Computed values

* Au: PBEsol Poisson's ratio (Hill average) 0.435, longitudinal speed of sound in a polycrystal 3.272 km/s, transverse speed of sound in a polycrystal 1.109 km/s, elastic Debye temperature 146.0 K; vs measured: Poisson's ratio 0.44 (293 K), longitudinal speed of sound 3240 m/s (293 K, hard drawn), transverse speed of sound 1.2 km/s (polycrystal, 295 K), Debye temperature 170 K (fcc, 298 K)
* rhombohedral MgLa2SnO6(11-20) surface in R-3, No. 148, 11.4 Å thick: optB88-vdW (remark: doubtful: it includes the strain energy of another functional's geometry) surface energy 1.34 J/m²